DFT results

[DFT-PBEsol] monoclinic MgCd3Zn4O8 (Cm): computed bandgap = 0.44 eV
[DFT (LDA)] tetragonal ThCu2Pb2 (P4/nmm): computed bandgap = 0.00 eV
[HSE06@PBE] orthorhombic YAlO3 (Imma): computed bandgap = 6.30 eV
[DFT-PBE] ordered FeS0.5Se0.5, ultrathin sheet: computed bandgap = 0.00 eV
[PBE+D3] monoclinic Ga2NP (Pm), (100)-plane biaxial strain: +2%, cell clamped out of plane: computed bandgap = 0.00 eV
[DFT-PBEsol] orthorhombic ordered SnS0.25Se0.75 (Pmmm), in the Ge4SSe3 lattice: computed bandgap = 0.00 eV; vs measured: unstrained SnS0.25Se0.75 (alloy, Pnma): band gap 0.99 eV (77 K)
[DFT-PBEsol] orthorhombic BaPbZr2O6 (Amm2), +4.5% (001) biaxial strain: computed bandgap = 2.81 eV
[DFT-HSE06] orthorhombic ordered Sn0.375Si0.625 (Cmm2), +2% [100] uniaxial strain, lateral dimensions fixed: computed bandgap = 0.41 eV
[DFT-PBE] CsCl-type AgZn, -2.25% (001) biaxial strain: computed bandgap = 0.00 eV; vs measured: unstrained AgZn (phase not stated): band gap 0 eV (metallic, no gap)
[HSE06@PBE] monoclinic InGaAlAs3 (Cm): computed bandgap = 1.29 eV
[HSE06+D3(BJ)] B-Nb2O5 (C2/c): computed bandgap = 4.04 eV; vs measured: Nb2O5 (phase not stated): band gap 3.4 eV (approximate)
[DFT-PBEsol] Y3Sc3InN7 (R3m), -0.75% biaxial strain in the (0001) plane: computed bandgap = 0.26 eV